First-principles data

r²SCAN gives Nb4Co3Ir in I4/mmm, No. 139 a unit-cell parameter a of 5.587 Å, a unit-cell parameter c of 7.406 Å, a crystal density of 10.64 g cm⁻³, a ⟨dNN⟩ of 2.707 Å, a minimum first-shell distance around Co of 2.707 Å and a longest Co bond length in the first coordination shell of 2.794 Å.
GGA-PBEsol gives luzonite (Cu3AsS4) (uniaxially strained by +2% along [100]) a volume per atom of 17.9 Å^3/atom. Measurements on unstrained Cu3AsS4 (Pmn21) find a volume of 18.46 Å³/atom (diffraction).
PET-OMat-S (machine-learned potential) predicts that La5ScIn2N2 in I4/mmm (remark: doubtful: the cell and its end members may not have kept one structure) has an energy of mixing ΔE_mix (reference states: Sc3InN and La3InN, both in space group Pm-3m) of 38.71 meV per atom.
rVV10 predicts that ZrSnPt3Se10 in P3m1, No. 156 (under an applied pressure of 1.5 GPa) has a volume per atom of 22.9 Å^3/atom.